Computed values

1. La2SnO5 in Pnma: hybrid DFT (HSE06) calculated direct gap Eg^dir 4.63 eV
2. aragonite-type BaCO3: DFT (r2SCAN) V/N 15.3 Å³ per atom; vs experiment: volume 15.23 Å³/atom (298 K, diffraction)
3. Mg6HfN2 (0001) surface in P-3m1: DFT (r2SCAN) γ_surf 0.60 J m-2
4. CsKPdC2 in C2/m: DFT (r2SCAN) V/N 26.6 Å³ per atom
5. alpha-SnO: r2SCANh formation energy -1.33 eV per atom; vs experiment: formation enthalpy -285.8 kJ/mol (romarchite)
6. siliceous ferrierite (SiO2) in Immm: DFT (r2SCAN) ion-clamped dielectric constant (r²SCAN) 1.88; vs experiment: SiO2 (phase not stated): electronic permittivity 2.37
7. CdAl3Sb4 in I-42m: DFT (r2SCAN) ρ_calc 4.63 g cm⁻³, signed distance to the hull of all other phases (positive above) 72 meV/atom, energy of cohesion 2.90 eV per atom, DOS(EF) 0.50 per eV per atom
8. GaBi in P4/nmm, compare: elements: DFT-LDA V_LDA 25.66 Å³ per atom, E_form calculated within the LDA 0.057 eV per atom
9. Ruddlesden–Popper Sr3V2O7 in I4/mmm: DFT (r2SCAN) ρ_calc 5.33 g cm⁻³, signed distance to the hull of all other phases (positive above) -1 meV/atom, energy of cohesion 5.93 eV per atom, DOS(EF) 0.22 per eV per atom
10. Rb2CuTaTe4 in Fddd: r2SCAN+rVV10 signed distance to the hull of all other phases (positive above) 7 meV/atom
11. La2Mn2O7 in Fd-3m: r2SCAN+U rigidity modulus 92 GPa, Young's modulus 236 GPa
12. CsHgInSe3 in C2/c: DFT (r2SCAN) V/N 34.0 Å³ per atom